Within r²SCAN, rhombohedral lanthanum yttrium oxide LaYO2 (R-3m, No. 166) (external pressure of 3 GPa) (remark: without LO-TO splitting) is found to have a highest phonon wavenumber at q = 0 (without LO–TO splitting) of 584 cm^-1. As4O7 (P-1) was studied in LDA, where its E_form equals -1.23 eV/atom. Experiment gives CuAl (C2/m) a Young's modulus of 155 GPa. orthorhombic Cu-Al compound CuAl (Pmma, No. 51) was studied in GGA-PBEsol, where its density of electronic states g(E) within roughly 0.4 eV on either side of the Fermi level equals 0.221 states/eV per atom, its Hill-averaged shear modulus GH equals 52.65 GPa, its VRH-averaged elastic modulus E equals 138.9 GPa, its highest zone-center phonon frequency of the computed cell equals 326.5 cm^-1, its Poisson's ratio (Voigt–Reuss–Hill average) equals 0.319 and its aggregate compressional wave velocity VP equals 5.850 km/s. Within r²SCAN, orthorhombic In3As2Sb (Imm2, No. 44) is found to have an atomic volume of 30.6 Å³ per atom. Within HISS, hexagonal silver chloride (P6_3/mmc, No. 194) is found to have a lowest zone-center optical phonon frequency (negative if imaginary) of -63.72 cm^-1. monoclinic lithium strontium iodide Li2SrI4 (C2/m, No. 12) was studied in GGA-PBEsol, where its atomic volume equals 37.6 Å³ per atom. Within r²SCAN, monoclinic Sn5GeSi3C (Cm, No. 8) is found to have a density of electronic states g(E) within roughly 0.2 eV on either side of the Fermi level of 0.048 states/eV per atom. Within GGA-PBEsol, In2NP (Pmm2) is found to have an E_form of 0.01 eV/atom. When BeSe (adamantine, F-43m) is measured, the band gap is 4.3 eV (300 K). Within r²SCAN, BeSe (P42/mnm) is found to have a computed energy gap of 3.33 eV. Within PBEsol+DMFT, MnGa (P213) (at 10 GPa) is found to have a largest persistent d-electron local moment in the paramagnet of 2.439 μB and a maximum equal-time d-shell moment of 2.931 μB. trigonal zirconium tin oxide ZrSn5O3 (P31m, No. 157) was studied in optB88-vdW+SOC (remark: doubtful), where its density of electronic states g(E) within roughly 0.2 eV on either side of the Fermi level equals 0.460 states/eV per atom. MgCdZn2O4 (Cmmm) (+0.75% shear strain between [010] and [001]) was studied in N12 (remark: without LO-TO splitting), where its highest phonon wavenumber at q = 0 (without LO–TO splitting) equals 550 cm^-1. orthorhombic barium strontium bismuth oxide BaSr3Bi2O (Immm, No. 71) was studied in GGA-PBEsol (remark: doubtful: the cell and its end members may not have kept one structure), where its formation energy referenced to the I4/mmm phases of Ba4Bi2O and Sr4Bi2O equals 50.06 meV atom⁻¹. BaCu2SiS3Se (P1) was studied in GGA-PBEsol, where its bulk modulus equals 41 GPa. Within LAK, Y2NS (P63/mmc) (on the lattice of Sc2NS) is found to have a density of electronic states g(E) within roughly 0.2 eV on either side of the Fermi level of 0.288 states/eV per atom. Within GGA-PBEsol, cubic Ir-In compound Ir3In (Pm-3m, No. 221) is found to have a density of electronic states g(E) within roughly 0.2 eV on either side of the Fermi level of 1.022 states/eV per atom, a Hill-averaged shear modulus GH of 96.04 GPa, a VRH-averaged elastic modulus E of 258.4 GPa, a c11 of 351.2 GPa, a c12 of 242.6 GPa and a c44 of 140.6 GPa. Within r²SCAN+rVV10, tetragonal Sc-Ti-Pd compound ScTiPd2 (P4/mmm, No. 123) is found to have an atomic volume of 16.7 Å³ per atom. Within LDA, cubic Pt-Cu compound PtCu3 (Pm-3m, No. 221) (+1.2% (001) biaxial strain) is found to have a density of electronic states g(E) within roughly 0.2 eV on either side of the Fermi level of 0.478 states/eV per atom. Within rMS-RPBEl, tetragonal Nb-Pt-Sn compound NbPt6Sn (P4/mmm, No. 123) (remark: doubtful: it includes the strain energy of another functional's geometry) is found to have an E_form of -0.53 eV/atom. orthorhombic Mo-Rh-Co compound Mo2RhCo (Pmmm, No. 47) (+2.4% uniaxial strain parallel to [001]) was studied in PET-MAD-S 1.6 (machine-learned potential), where its lowest zone-center optical phonon frequency (negative if imaginary) equals 117.8 cm^-1. tetragonal Ca-Zr-Ru compound CaZr2Ru2 (I4/mmm, No. 139) was studied in r²SCAN+rVV10, where its E_form equals -0.21 eV/atom. Within optB88-vdW, rhombohedral rubidium lutetium gallium chloride Rb2LuGaCl6 (R-3, No. 148) (remark: doubtful) is found to have a mh* (harmonic average over directions) of 0.929 mₑ. Cs4Pt2S2TeSe (Cm) was studied in PET-OMat-S+D3(BJ) (machine-learned potential), where its Hill-averaged shear modulus GH equals 11.75 GPa, its VRH-averaged elastic modulus E equals 31.18 GPa, its highest zone-center phonon frequency of the computed cell equals 303.4 cm^-1, its formation energy referenced to the Imm2 phases of Cs2PtSSe and Cs2PtSTe equals 4.324 meV atom⁻¹, its Poisson's ratio (Voigt–Reuss–Hill average) equals 0.326 and its aggregate compressional wave velocity VP equals 2.697 km/s. orthorhombic Au-Cu-Al compound AuCuAl (Ama2, No. 40) was studied in HSE, where its density of electronic states g(E) within roughly 0.2 eV on either side of the Fermi level equals 0.231 states/eV per atom. tetragonal Pt-Rh-Cu compound Pt2RhCu3 (P4/mmm, No. 123) was studied in r²SCAN+D3(BJ), where its E_form equals -0.05 eV/atom. Within r²SCAN, tetragonal Rb2MnF5Br (I4mm, No. 107) is found to have an atomic volume of 19.4 Å³ per atom. tetragonal barium scandium silver oxide Ba2ScAgO4 (P4/mmm, No. 123) was studied in HSE, where its computed smallest valence-to-conduction band gap at the same k-point equals 3.331 eV. Within LDA, trigonal TiSTe (P-3m1, No. 164) is found to have a density of electronic states g(E) within roughly 0.2 eV on either side of the Fermi level of 0.542 states/eV per atom. Cs3TaS2Se2 (Fmm2) (+2% biaxial strain in the (001) plane, other dimensions held) was studied in GGA-PBEsol, where its lowest zone-center optical phonon frequency (negative if imaginary) equals 32.53 cm^-1. Within PET-MAD-S 1.6 (machine-learned potential), orthorhombic titanium molybdenum silicide TiMoSi (Ima2, No. 46) is found to have a Hill-averaged shear modulus GH of 114.5 GPa, a VRH-averaged elastic modulus E of 280.0 GPa, a Poisson's ratio (Voigt–Reuss–Hill average) of 0.223, an aggregate compressional wave velocity VP of 7.053 km/s, a vt (polycrystal) of 4.212 km/s and a ΘD (elastic) of 566.0 K. Within PET-OMat-S (machine-learned potential), tetragonal B2CSe (I-42d, No. 122) (external pressure of 5 GPa) is found to have an atomic volume of 9.7 Å³ per atom. tetragonal barium cobalt nickel phosphide BaCoNiP2 (I-4m2, No. 119) was studied in SevenNet-0 (machine-learned potential), where its lowest zone-center optical phonon frequency (negative if imaginary) equals 78.82 cm^-1.